Hg3S2F2 (I213): calculated and measured properties

Lattice constant a: calculated: DFT-r2SCAN 8.182 Å; DFT-HSE06 8.31 Å | expt.: 8.14 Å
Density: calculated: DFT-PBE 7.89 g/cm³; HSE06+D3 8.81 g/cm³; DFT-r2SCAN 8.53 g/cm³; r2SCAN+rVV10 8.83 g/cm³ | expt.: 8.68 g/cm³ (cubic, calculated from lattice parameter, X-ray density)
Volume: calculated: DFT-PBE 21.17 Å³/atom; HSE06+D3 18.96 Å³/atom; r2SCAN+rVV10 18.91 Å³/atom; DFT-r2SCAN 19.57 Å³/atom | expt.: 19.26 Å³/atom (diffraction)